Simulation summary

Zn2SiO4 (zinc orthosilicate) [I-42d, No. 122], Fe_Zn center, 1 in every 12 substituted; DFT (r2SCAN); calculated energy gap between occupied and unoccupied states: 0.374 eV
In3Al2AsSb4 [C2], neutral In vacancy (next to 4 Sb), 30-atom cell, from the pure elements; DFT (PBEsol); E_form: 2.40 eV
SnPt2Se6 [P-31m, No. 162]; rev-vdW-DF2; G_Hill: 15.61 GPa; VRH Young's modulus: 40.19 GPa; C11: 123.5 GPa; C12: 36.03 GPa; C13: 16.66 GPa; C33: 18.01 GPa
NaInAs [P-1, No. 2]; DFT (PBEsol); bulk modulus B_0: 30 GPa
W2MnB2 [P4/mbm, No. 127], neutral H_i center, cell size N_atoms = 30; DFT (r2SCAN) (remark: not the ground state); near-Fermi-level density of states (DOS, window half-width ≈ 0.4 eV): 0.339 states/eV per atom; spin polarization near the Fermi level: -9.77 %; M_tot per cell: 14.59 Bohr magnetons; highest spin magnetic moment among all atomic sites: 2.498 Bohr magnetons
Co3PdNi2 [P-6m2, No. 187]; hybrid DFT (HSE06); near-Fermi-level density of states (DOS, window half-width ≈ 0.2 eV): 0.449 states/eV per atom; spin polarization near the Fermi level: -52.57 %; highest spin magnetic moment among all atomic sites: 2.178 Bohr magnetons
antiferrodistortive strontium titanium oxide, N_O center (6-fold site), x_N = 16.7%; DFT (LDA); M_tot per cell: 0.932 Bohr magnetons; highest spin magnetic moment among all atomic sites: 0.456 Bohr magnetons
MgZr3 [Fmmm, No. 69]; DFT (r2SCAN); cell volume per atom: 22.5 Å3/atom
Pb4SSe2Te [R3m]; HSE03; calculated energy band gap: 0.76 eV
Rh2AgCu3 [P4/mmm]; DFT (PBEsol); near-Fermi-level density of states (DOS, window half-width ≈ 0.4 eV): 1.059 states/eV per atom; spin polarization near the Fermi level: -8.20 %; highest spin magnetic moment among all atomic sites: 0.333 Bohr magnetons
Au3Cu2 [I4/mmm, No. 139], Li_Cu center, 1 in every 10 substituted; HISS; near-Fermi-level density of states (DOS, window half-width ≈ 0.4 eV): 0.193 states/eV per atom
SrGa6 [P4/mmm, No. 123], neutral V_Ga center (5-fold site), 28-atom cell, Ga-rich growth conditions; DFT (r2SCAN) (remark: doubtful: it includes the strain energy of another functional's geometry); E_form: 1.00 eV
Pt5SSe8Te [P3m1], neutral Se-on-Pt antisite (site 1 of 5), 45-atom cell; SCAN+rVV10; near-Fermi-level density of states (DOS, window half-width ≈ 0.4 eV): 0.219 states/eV per atom
Ga2Al2PAs3 [Pmm2], neutral H interstitial, 32-atom cell; DFT (PBEsol) (remark: doubtful: the moment doesn't fit the electron count, so bands are partly filled on this k-mesh); M_tot per cell: 0.748 Bohr magnetons; highest spin magnetic moment among all atomic sites: 0.036 Bohr magnetons
ordered Zr0.5Ti0.5I2.5Br0.5 [Cm, No. 8]; r²SCAN+D3(BJ); mass per unit volume: 4.867 g/cm^3; mean nearest-neighbour (NN) spacing: 2.760 Å; a: 7.134 Å; b-axis length: 12.59 Å; length of lattice vector c: 6.483 Å; β (conventional cell): 90.72 °
L21 MnCo2Si, Pd_Si center, 1 in every 8 substituted; DFT (r2SCAN); ΔE_sub: 2.92 eV
H8CdC4N6S4 [P-1], neutral S-on-C antisite (2-fold site), 46-atom cell, from the pure elements; SCAN+rVV10 (remark: doubtful: it includes the strain energy of another functional's geometry); E_form: 1.00 eV
Gd2Te3 (gadolinium sesquitelluride) [Pnma, No. 62]; DFT (PBEsol); calculated energy band gap: 0.00 eV
GaSBr [Pmn21], sheet, 1 layer; r²SCAN+D3(BJ); mean nearest-neighbour (NN) spacing: 2.282 Å; out-of-plane distance between the outermost atoms: 5.866 Å; a: 3.706 Å; b-axis length: 5.212 Å
Zn2Sn2GeO8 (100) [C2/m, No. 12], thickness t = 10.4 Å; AM05; ionization energy: 7.05 eV
PtAg2Cu4 [R3m]; hybrid DFT (HSE06); calculated energy band gap: 0.00 eV
TiZnGa (11-20) [P-6m2, No. 187], thickness t = 12.5 Å; PET-OMat-S (machine-learned potential); γ_surf: 1.30 J/m²
ceria (cerium(IV) oxide), (111) surface, thickness t = 6.2 Å; HSEsol; ionization energy: 7.20 eV [lab value: CeO2 (Fm-3m): ionisation energy = 7.55 eV (film, (111) face, photoelectron spectroscopy)]
Sr5RhAg2 [P-1, No. 2]; HSEsol; near-Fermi-level density of states (DOS, window half-width ≈ 0.4 eV): 0.522 states/eV per atom